DFT results

r²SCAN run on Ca2PtPd [Fm-3m] finished: density of states within about 0.2 eV of the Fermi level = 0.223 states/eV per atom, mean Fermi velocity = 5.692 10⁵ m/s
GGA-PBEsol run on ZnCd2SeTe2 [#44] finished: bulk modulus = 47 GPa
rVV10 run on Mo2WS5Se [#156] finished: elastic constant C13 = 16.23 GPa, elastic constant C33 = 52.44 GPa, elastic constant C44 = 14.87 GPa, Poisson's ratio (Hill average) = 0.239
HSE run on Ti3HfZn4 [P4/mmm] finished: calculated band gap = 0.00 eV
WC run on Ti3Au [P4/mmm], +2% biaxial strain in the (001) plane finished: density of states within about 0.2 eV of the Fermi level = 1.015 states/eV per atom, mean Fermi velocity = 2.173 10⁵ m/s
PET-MAD-S 1.6+D3(BJ) (machine-learned potential) run on Mg8SeSTe6 [Pm], +1% uniaxial strain along [010] finished: energy relative to the unstrained cell = 0.387 meV/atom, uniaxial stress, positive in tension = 0.404 GPa
r²SCAN run on InYSe2 [#166] finished: formation energy = -1.52 eV per atom
HSE run on Cu2Si [#166] finished: elastic constant C33 = 217.2 GPa, elastic constant C44 = 44.46 GPa, Poisson's ratio (Hill average) = 0.366, longitudinal speed of sound in a polycrystal = 5.088 km/s, transverse speed of sound in a polycrystal = 2.340 km/s, elastic Debye temperature = 331.6 K
HSE06+D3(BJ) run on Cu2TeI5Br [P1] finished: volume = 31.9 Å³ per atom
r²SCAN run on Sn2GePb5 [#156] finished: density = 7.411 g/cm³, mean distance to the nearest neighbour = 2.874 Å, lattice constant a = 4.728 Å, lattice constant c = 15.58 Å, mean distance from the Pb site to its 4 nearest neighbours = 2.921 Å
HSE run on CuHg2GaTe2S2 [C2] finished: formation energy = -0.38 eV per atom
r²SCAN run on Al2Se5 [I4/m] finished: lowest optical phonon at the zone centre (negative if imaginary) = 93.60 cm⁻¹, mean electronic relative permittivity = 8.183, long-wavelength refractive index (mean over directions) = 2.861, birefringence (extraordinary less ordinary index) = -0.723
GGA-PBEsol run on AuCs2P [#63] finished: volume = 33.2 Å³ per atom
PET-MAD-S 1.6 (machine-learned potential) run on Na2LiRhH6 [P-3m1] finished: elastic constant C44 = 2.40 GPa, Poisson's ratio (Hill average) = 0.295, longitudinal speed of sound in a polycrystal = 3.885 km/s, transverse speed of sound in a polycrystal = 2.094 km/s, elastic Debye temperature = 308.6 K
GGA-PBEsol run on MoTiNb2 [#12] finished: phonon-limited resistivity at 300 K = 21.1 μΩ cm
r²SCAN run on MgRuGa [Pmmm], +2.4% biaxial strain in the (100) plane finished: lowest optical phonon at the zone centre (negative if imaginary) = 140.7 cm⁻¹
HSE run on SnAl2MgO6 [#146], biaxially strained by +1.5% in the (0001) plane finished: calculated smallest direct gap = 4.988 eV
HSE run on CaInAlSe4 [I-4] finished: calculated band gap = 3.29 eV
LDA run on D019 SnMn3 finished: magnetic moment = 2.40 μB per atom
GGA-PBEsol run on Sn8PtHg3 [#221] finished: bulk modulus = 58 GPa
PET-MAD-S 1.6 (machine-learned potential) run on PdSrH6 [#166] (remark: without LO-TO splitting) finished: highest zone-center phonon = 2118 cm⁻¹
CHGNet 0.3.0 (machine-learned potential) run on ZrTe [P-6m2], -0.75% uniaxial strain along [11-20] (remark: doubtful: it relaxed to a cell whose proportions differ from the given one's by over 8%) finished: volume = 24.3 Å³ per atom; vs experiment: unstrained ZrTe (P-6m2): volume 23.63 Å³/atom (diffraction)
GGA-PBEsol run on WHf2C3 [#164] finished: formation energy = -0.68 eV per atom
r2SCAN+D4 run on Ga2SeS [#156], +1.5% [1-100] uniaxial strain finished: volume = 23.3 Å³ per atom